DFT results

Si₂CGe (P3m1), +0.8% equibiaxial strain in (0001) | GGA-PBEsol | electrical resistivity at 300 K 63.9 μΩ cm
Cs₂Mg₄Se₃S (Amm2) | HSE | density of electronic states g(E) within roughly 0.2 eV on either side of the Fermi level 0.206 states/eV per atom
VRhSb (F4̄3m), at 5 GPa | r²SCAN | atomic volume 17.9 Å^3/atom
SnPbSi (P3m1) | GGA-PBEsol | density of electronic states g(E) within roughly 0.2 eV on either side of the Fermi level 0.162 states/eV per atom
MnBeZn₂O₄ (I4̄2m), -1.6% uniaxial deformation along [110] | HSE | a-axis length 4.448 Å | lattice parameter c 8.589 Å | crystallographic density D_x 5.057 g/cc | mean nearest-neighbour distance 1.788 Å | smallest first-neighbour distance of zinc 1.972 Å | longest Zn–X distance (X = first-shell neighbor) 1.972 Å
W₃S₈O (Cmmm) | GFN1-xTB (tight binding) (remark: without LO-TO splitting) | highest phonon wavenumber at q = 0 (without LO–TO splitting) 582 cm^-1
Cu₂HgSnSe₃Te (Cm) | r²SCAN+D3(BJ)-ATM | density of electronic states g(E) within roughly 0.2 eV on either side of the Fermi level 0.050 states/eV per atom
FeRh₂In (P4/mmm) | N12 | atomic volume 14.7 Å^3/atom
PbCd₅S₆ (R3) | SOGGA | atomic volume 25.8 Å^3/atom
MgHgS2 (P3m1), +1.5% uniaxial strain along [1-100] | PET-OMAD-S (machine-learned potential) | frequency of the lowest Γ-point optical mode (negative values denote imaginary frequencies) 20.96 cm^-1
HfAl₂Si (Cmcm) | AM05 | atomic volume 16.2 Å^3/atom
Ba₂Ag₂SeTeF₂ (P4mm), +1.5% equibiaxial strain in (100) | PET-MAD-S 1.6 (machine-learned potential) | frequency of the lowest Γ-point optical mode (negative values denote imaginary frequencies) 48.20 cm^-1
In₂Ga₄AlP₇ (Imm2) | r²SCAN | ΔH_f -0.49 eV/atom
NbCo₃Al₂ (P4/mmm), at 5 GPa | HSEsol | frequency of the lowest Γ-point optical mode (negative values denote imaginary frequencies) 148.1 cm^-1
Mg₆CdO₇ (R3̄m) | TASK | m_h* (harmonic average over directions) 1.267 mₑ
WIn₂PO₈ (Cmmm) | vdW-DF-C09 | density of electronic states g(E) within roughly 0.4 eV on either side of the Fermi level 0.195 states/eV per atom
Ba₃NAs (P6₃/mmc) | r²SCAN+SOC | ΔH_f -1.02 eV/atom
Co₂PtNi (I4/mmm), -1% equibiaxial strain in (100) | EAM (force field) (remark: without LO-TO splitting) | highest phonon wavenumber at q = 0 (without LO–TO splitting) 284 cm^-1
BaCo2Sb2 (Fmmm) | GGA-PBEsol | net magnetization 0.36 Bohr magnetons per atom
ZrPt₂S₂Se₄ (Cm) | rVV10 | bulk modulus B 41 GPa
BiSBr (P2₁/m) | DD-RSH-CAM | theoretical E_gap 2.48 eV; vs observed: BiSBr (Pnma): band gap 1.95 eV (experimental value quoted from Springer Materials)
MgPt₂Sn (I4/mmm) | optB88-vdW | ΔH_f -0.63 eV/atom
Ag2ZnSiS4 (Pmn21) | DFT-LDA | theoretical E_gap 1.17 eV; vs observed: Ag2ZnSiS4 (Pc): optical gap 3.28 eV
CdTaN₂ (I4₁/amd) | HSE | ΔH_f -0.09 eV/atom